formula, space group, case, lab value, theory, result
orthorhombic TiNiSi, Pnma, "Ga substituting for Si, 12.5% Ga", -, DFT-PBEsol, "a 6.106 Å; lattice constant b 3.636 Å; c lattice constant 6.980 Å; doped-site bond distance d_avg, averaged over the 9 nearest neighbours 2.504 Å; atomic volume change ΔΩ/Ω_0 0.875 %"
ordered NiGe0.5Si0.5, Pmn2_1, -, -, DFT-PBE, a 3.401 Å; lattice constant b 5.323 Å; c lattice constant 5.733 Å; ρ 6.978 g cm⁻³; mean nearest-neighbour distance 2.321 Å; minimum distance between any two atoms 2.280 Å
lithium tantalum sulfide LiTa2S4, -, 2D slab, -, DFT-PBEsol, a 3.319 Å; vertical distance between the top and bottom atoms 9.536 Å
cadmium sulphide (CdS), I-4m2, "Li replacing Cd (Li_Cd), 1-in-16 doping, with +2% equibiaxial strain parallel to (001)", -, DFT-PBE, "a 4.275 Å; c lattice constant 5.683 Å; doped-site bond distance d_avg, averaged over the 4 nearest neighbours 2.484 Å; atomic volume change ΔΩ/Ω_0 -1.267 %"
C54 titanium disilicide, Fddd, "Mn replacing Ti (Mn_Ti), substituted fraction x = 1/12", -, DFT-PBEsol, "a 4.726 Å; lattice constant b 8.130 Å; c lattice constant 8.470 Å; doped-site bond distance d_avg, averaged over the 10 nearest neighbours 2.605 Å; atomic volume change ΔΩ/Ω_0 -1.655 %"
In3GaN3As, Pm, "Cd substituting for In (next to 3 N), 16.7% Cd", -, DFT-r2SCAN, "a 6.185 Å; lattice constant b 3.454 Å; c lattice constant 6.371 Å; doped-site bond distance d_avg, averaged over the 3 nearest neighbours 2.231 Å; atomic volume change ΔΩ/Ω_0 -0.927 %"
Ca2Y2CAs2, P-6m2, "P replacing C (P_C), substituted fraction x = 1/4", -, DFT-r2SCAN, "a 4.252 Å; c lattice constant 12.02 Å; doped-site bond distance d_avg, averaged over the 5 nearest neighbours 2.721 Å; atomic volume change ΔΩ/Ω_0 3.756 %"
zirconium platinum selenide ZrPtSe4, P-3m1, "Al replacing Pt (Al_Pt), substituted fraction x = 1/4", -, PBE+D3(BJ), "a 3.713 Å; c lattice constant 11.18 Å; doped-site bond distance d_avg, averaged over the 6 nearest neighbours 2.546 Å; atomic volume change ΔΩ/Ω_0 -0.018 %"
manganese monoxide (MnO), R-3m, with +4.5% equibiaxial strain applied parallel to (0001), "unstrained MnO (NaCl type, rhombohedrally distorted, R-3m): a = 4.45 Å", DFT-PBE, a 3.327 Å; c lattice constant 7.107 Å
barium strontium zirconium oxide BaSrZr2O6, Imm2, "F replacing O (F_O) (site 3 of 3), x_F = 8.33%", -, DFT-r2SCAN, "a 5.912 Å; lattice constant b 8.359 Å; c lattice constant 5.898 Å; doped-site bond distance d_avg, averaged over the 2 nearest neighbours 2.217 Å; atomic volume change ΔΩ/Ω_0 1.008 %"
RuAl2, Fddd, "Cd substituting for Al, 1 in 16", -, DFT-r2SCAN, "a 4.721 Å; lattice constant b 8.020 Å; c lattice constant 8.871 Å; doped-site bond distance d_avg, averaged over the 10 nearest neighbours 2.717 Å; atomic volume change ΔΩ/Ω_0 1.924 %"
boron arsenide (BAs), Fmm2, -, "BAs (zincblende, F-43m): density = 5.22 g/cm³ (300 K)", rVV10, a 3.414 Å; lattice constant b 7.737 Å; c lattice constant 5.897 Å; ρ 3.656 g cm⁻³; mean nearest-neighbour distance 1.967 Å; mean layer spacing 3.868 Å
ordered AlSe0.5S0.5, -, "As replacing S (As_S) in a sheet, substituted fraction x = 1/8", -, DFT-PBEsol, "a 3.660 Å; lattice constant b 6.332 Å; vertical distance between the top and bottom atoms 5.042 Å; doped-site bond distance d_avg, averaged over the 3 nearest neighbours 2.405 Å; relative change in area per atom 1.723 %"
LaLu5Al2O12, Cm, -, -, DFT-r2SCAN, a 11.08 Å; lattice constant b 8.696 Å; c lattice constant 5.347 Å; ρ 8.117 g cm⁻³; mean nearest-neighbour distance 1.977 Å; cell angle beta (conventional cell) 90.47 deg
ordered GaSe0.875S0.125, Cm, -, -, PBE+D3(BJ), a 13.02 Å; lattice constant b 7.517 Å; c lattice constant 8.203 Å; ρ 4.901 g cm⁻³; mean nearest-neighbour distance 2.444 Å; cell angle beta (conventional cell) 105.3 deg
Hf2CSi, Imm2, -, -, DFT-r2SCAN, a 3.105 Å; lattice constant b 7.553 Å; c lattice constant 4.954 Å
SiH, P-3m1, -, "a = 3.83, c = 5.4 Å (diffraction)", r²SCAN+D3(BJ), a 3.861 Å; ρ 1.514 g cm⁻³; mean nearest-neighbour distance 1.488 Å; mean layer spacing 4.942 Å
ordered Ge0.2Si0.8C, I-4m2, "Al replacing Ge (Al_Ge), substituted fraction x = 1/5", -, DFT-PBE, "a 3.133 Å; c lattice constant 22.22 Å; doped-site bond distance d_avg, averaged over the 4 nearest neighbours 1.995 Å; atomic volume change ΔΩ/Ω_0 0.043 %"
niobium tungsten sulfide NbWS4, P-6m2, "Ta replacing Nb (Ta_Nb), x_Ta = 11.1%", -, PBE+D3(BJ), "a 3.227 Å; c lattice constant 12.01 Å; doped-site bond distance d_avg, averaged over the 6 nearest neighbours 2.442 Å; atomic volume change ΔΩ/Ω_0 0.067 %"
indium gallium aluminum oxide InGa2AlO6, R3, "Sn replacing In (Sn_In), substituted fraction x = 1/4", -, DFT-PBEsol, "a 5.086 Å; c lattice constant 13.62 Å; doped-site bond distance d_avg, averaged over the 6 nearest neighbours 2.169 Å; atomic volume change ΔΩ/Ω_0 0.913 %"
TaNbN2, Pmm2, "P substituting for N (next to 2 Nb and 4 Ta), 1 in 16", -, DFT (LDA), "a 2.878 Å; lattice constant b 2.947 Å; c lattice constant 5.105 Å; doped-site bond distance d_avg, averaged over the 6 nearest neighbours 2.333 Å; atomic volume change ΔΩ/Ω_0 3.037 %"
sodium copper oxide NaCu7O4, C2/m, -, -, DFT-PBEsol, a 6.183 Å; lattice constant b 5.950 Å; c lattice constant 8.727 Å
NbSi3C4, P3m1, -, -, DFT-r2SCAN, a 3.147 Å; c lattice constant 10.59 Å
SiPBr, Ima2, -, -, PBE+D3(BJ), a 5.747 Å; lattice constant b 4.907 Å; c lattice constant 11.21 Å